Computed values

We ran DFT-PBE on SnCO4 in C2/m (remark: doubtful) and found that its directionally averaged hole effective mass (harmonic mean) is 2.277 mₑ.
When LiBiZr2Se6 in Pmm2 (at 1 GPa) is calculated with DFT-PBEsol, the distance from bismuth to the furthest atom in its first coordination sphere is 2.886 Å and the dilatation ΔV/V is -2.221 %.
We ran DFT-PBEsol on STiO4 in Cmmm and found that its heat of formation is -1.65 eV per atom.
We ran DFT-r2SCAN on Mg6S5Se in P3m1 and found that its theoretical Eg^dir is 3.348 eV.
When B2 PtAl in Pm-3m is calculated with EAM (force field), the atomic volume is 15.4 Å^3/atom.
When YGe2NbO8 in I-4 (+2% uniaxial strain along [100], other dimensions held) is calculated with DFT-PBEsol (remark: doubtful), the directionally averaged hole effective mass (harmonic mean) is 1.413 mₑ.
When FeCoNi in I4mm is calculated with MACE-MPA-0 (machine-learned potential), the bulk elastic modulus is 173 GPa. Measurements on FeCoNi (alloy, Fm-3m) find a bulk modulus of 177 GPa (from single-crystal sound velocities).
We ran SevenNet-l3i5 (machine-learned potential) on layered hexagonal AlN in P63/mmc (+0.75% biaxial strain in the (10-10) plane) and found that its elastic strain energy is 0.905 meV/atom and its average in-plane stress (tensile positive) is 1.943 GPa.